{"formula": "orthorhombic Zn2Au3Ba3", "sg": "Cmcm", "xc": "DFT (PBEsol)", "magnetic moment per atom [μB per atom]": 0.0}
{"formula": "monoclinic ZnBa2O3", "sg": "C2/c", "xc": "r2SCAN+rVV10", "volume [Å³ per atom]": 17, "measured": "volume 17.36 Å³/atom (diffraction)"}
{"formula": "monoclinic Sr2O2F2", "sg": "C2/m", "xc": "the study of doping limits (r2SCAN, against HSE06's band edges)", "n-type pinning energy below the CBM [eV]": 3.33, "p-type pinning level E_pin − E_VBM [eV]": 0.17, "doping limit (lesser of n-type and p-type) [eV]": 0.17}
{"formula": "cubic Ga4Fe(100) slab", "sg": "Im-3m", "xc": "DFT (r2SCAN)", "γ_surf [J m-2]": 1.3}
{"formula": "monoclinic In8MnSi7O28", "sg": "Cm", "xc": "B3LYP", "remark": "the magnetic order is undecided", "largest atomic magnetic moment [μB]": 2.34, "μ0M [T]": 0.06}
{"formula": "rhombohedral In7Te10", "sg": "R32", "case": "Sb atom occupying a Te lattice site", "xc": "the study of a defect (r2SCAN+rVV10, against HSE06's band edges)", "defect formation enthalpy at mid-gap EF under the growth conditions most favourable to the defect [eV]": 0.61}
{"formula": "rhombohedral AlZn6Ca2", "sg": "R-3m", "xc": "r2SCAN+rVV10", "magnetic moment per atom [μB per atom]": 0.0}
{"formula": "CrB-type scandium monosilicide", "case": "interstitial B", "xc": "DFT (r2SCAN)", "binding energy Eb of one inserted B atom [eV]": -1.50, "excess volume of the cell with one added B atom over the pristine cell [Å3]": 6.7, "change in total magnetic moment of the cell on adding one B atom [μB]": 0.00}
{"formula": "orthorhombic CoCrHf(100) slab", "sg": "Amm2", "xc": "DFT (r2SCAN)", "γ_surf [J m-2]": 2.4}
{"formula": "Sc2Au", "sg": "Pnma", "case": "(010) surface", "xc": "DFT (r2SCAN)", "γ_surf [J m-2]": 1.5}
{"formula": "cubic thorium monotelluride (ThTe)", "sg": "Pm-3m", "xc": "r2SCAN+rVV10", "shear modulus [GPa]": 57, "E-modulus [GPa]": 142}
{"formula": "tetragonal Sn3Pd12Ta(112) slab", "sg": "P4/mmm", "xc": "RPBE", "work function φ [eV]": 4.4}
{"formula": "FeCo", "sg": "Fd-3m", "case": "(100) surface", "xc": "DFT (r2SCAN)", "work function φ [eV]": 3.8}
{"formula": "tetragonal ZrMg2Sc2", "sg": "I4/mmm", "xc": "DFT (r2SCAN)", "magnetic moment per atom [μB per atom]": 0.0}
{"formula": "RbTlS4", "sg": "P1", "xc": "r2SCAN+rVV10", "compression modulus [GPa]": 18}
{"formula": "tetragonal Be2GeSiP4", "sg": "I-4", "xc": "the study of doping limits (r2SCAN+rVV10, against HSE06's band edges)", "n-type pinning energy below the CBM [eV]": -0.37, "p-type pinning level E_pin − E_VBM [eV]": -0.09}
{"formula": "monoclinic Bi2MoO10Te2", "sg": "C2/c", "xc": "hybrid DFT (HSE06)", "computed bandgap [eV]": 3.4}
{"formula": "hexagonal PbPdY", "sg": "P-62m", "xc": "DFT (r2SCAN)", "ρ [g/cm³]": 9.84, "formation energy with respect to competing phases [meV atom⁻¹]": -65, "atomisation energy per atom [eV/atom]": 4.49, "N(EF) [per eV per atom]": 0.31}
{"formula": "G-phase Ni16Mg6Si7", "xc": "DFT (r2SCAN)", "E_form of the lowest-energy stoichiometric antisite pair [eV]": 1.69}
{"formula": "tetragonal Cu2KSe2", "sg": "I4/mmm", "xc": "r2SCAN+rVV10", "magnetic moment per atom [μB per atom]": 0.0}
{"formula": "orthorhombic AlZr3N", "sg": "Cmcm", "xc": "DFT (PBEsol)", "shear modulus [GPa]": 93, "E-modulus [GPa]": 229}
{"formula": "monoclinic TeSO4", "sg": "Cc", "case": "Sb atom occupying a Te lattice site", "xc": "r2SCAN, against HSE06's band edges", "donor energy level below the bottom of the conduction band [eV]": 3.31, "acceptor ionization energy [eV]": 1.07, "ionization energy of the deepest defect level, measured from the nearer band edge [eV]": 1.07}
{"formula": "triclinic Mo3AlSc17O36(100) slab", "sg": "P1", "xc": "DFT (r2SCAN)", "γ_surf [J m-2]": 0.8}
{"formula": "monoclinic SnRh2As(111) slab", "sg": "P21/c", "xc": "DFT (r2SCAN)", "work function φ [eV]": 4.7}
{"formula": "Cu3Au-type Cu3Pd(100) slab", "xc": "DFT (r2SCAN)", "γ_surf [J m-2]": 1.8}
{"formula": "Mn2ZrS6", "sg": "P-3m1", "xc": "r2SCAN+rVV10", "formation enthalpy [eV/atom]": -1.1}
{"formula": "tetragonal ZnBa2N2", "sg": "I4/mmm", "xc": "hybrid DFT (HSE06)", "computed direct gap Eg^dir [eV]": 1.39, "ρ [g/cm³]": 5.43, "formation energy with respect to competing phases [meV atom⁻¹]": -14}
{"formula": "triclinic OsCa4N4(-112) slab", "sg": "P-1", "xc": "DFT (r2SCAN)", "work function φ [eV]": 2.7}
{"formula": "hexagonal Ru2Mn3Si3(10-11) slab", "sg": "P63/mcm", "xc": "DFT (r2SCAN)", "work function φ [eV]": 4.6}
{"formula": "cubic ScBaO3", "sg": "Pm-3m", "case": "neutral O monovacancy", "xc": "DFT (r2SCAN)", "vacancy-induced change in total magnetic moment [μB]": -2}
{"formula": "orthorhombic AlY3O6", "sg": "Cmc21", "case": "interstitial Au", "xc": "the study of a defect (r2SCAN, against HSE06's band edges)", "defect formation enthalpy at mid-gap EF under the growth conditions most favourable to the defect [eV]": 5.66, "energy to form the interstitial from its elemental reservoir at a mid-gap Fermi level [eV]": 5.66}
{"formula": "La4CoCu3", "sg": "Pm", "xc": "r2SCAN+rVV10", "largest atomic magnetic moment [μB]": 1.31, "μ0M [T]": 0.00, "abs(P(EF)) [%]": 0.00, "energy advantage of parallel spin alignment over the best alternative arrangement [meV per magnetic atom]": -19}